Computed values

Ni7Zr2 (C2/m) / r²SCAN / formation energy: -0.41 eV per atom; vs experimental value: formation enthalpy -366 kJ/mol (by direct synthesis calorimetry)
Cr9Ta4 (R-3m), neutral C in an interstitial position (C_i), supercell of 52 atoms, under chromium-rich conditions / r2SCAN+rVV10 / formation energy: 0.18 eV
Be2MgP2(11-20) (P-3m1), 7.3 Å thin film / BLYP (remark: doubtful: it includes the strain energy of another functional's geometry) / surface energy: 0.56 J/m²
V5Sb4 (I4/m), W substituting for V (12-fold site), 1 in 15 / r²SCAN / lattice constant a: 9.851 Å / lattice constant c: 3.461 Å / mean distance from the doped site to its 12 nearest neighbours: 2.800 Å / change in volume per atom: 0.400 %
NbW2MoS8 (P1), Bi substituting for W (site 1 of 2), 1 in 6 / HSE06+D3(BJ) / density of states within about 0.4 eV of the Fermi level: 0.160 states/eV per atom
SnB2TiO6 (R-3), Zr incorporated on the Ti sublattice (Zr_Ti), 1/4 substitution / HSE (remark: doubtful: the cells may differ in a second way, such as a distortion that only some of them made, so their differences needn't come from the stated change) / theoretical widest gap near the Fermi level: 3.584 eV / theoretical gap between filled and empty levels: 3.584 eV
Pt4S3Se3Te2 (Cm) / r2SCAN+D3(BJ) / lattice constant a: 21.79 Å / lattice constant b: 3.737 Å / lattice constant c: 6.463 Å / density: 9.018 g/cm³ / mean distance to the nearest neighbour: 2.493 Å / β of the conventional cell: 106.7 °
TiZr4Hf3N8 (Cm), neutral vacancy on the Hf sublattice (V_Hf) (site 3 of 3), calculated in a cell of 48 atoms / HISS / density of states within about 0.4 eV of the Fermi level: 0.238 states/eV per atom
2H-CuYO2 (P63/mmc) / HSE / lattice constant a: 3.522 Å / lattice constant c: 11.41 Å; vs experimental value: a = 3.522, c = 11.42 Å (powder)
L12 MnNi3 (Pm-3m), Ga substituting for Ni, 1 in 24 / GGA-PBEsol / density of states within about 0.4 eV of the Fermi level: 1.046 states/eV per atom / spin polarisation near the Fermi level: 21.52 % / largest spin moment on one atom: 3.077 μB
L12 Ni3Sn (Pm-3m), Na substituting for Ni, 1 in 24 / GGA-PBEsol / substitution energy: 1.94 eV
Ag2KRbTe2(11-20) (P-3m1), 11.8 Å thin film / HSE / theoretical smallest direct gap: 2.019 eV
Li2HCl(11-20) (R-3m), 5.0 Å thin film / LDA / ionization energy: 5.24 eV
TiW (R3) / MVS / density of states within about 0.4 eV of the Fermi level: 0.810 states/eV per atom
W3NbS3Se5 (Cm), neutral vacancy on the Se sublattice (V_Se) (site 5 of 5), calculated in a cell of 24 atoms / rVV10 / density of states within about 0.4 eV of the Fermi level: 0.217 states/eV per atom
Au2RbPSe4(010) (I222), 16.0 Å thin film / r²SCAN / theoretical smallest direct gap: 1.744 eV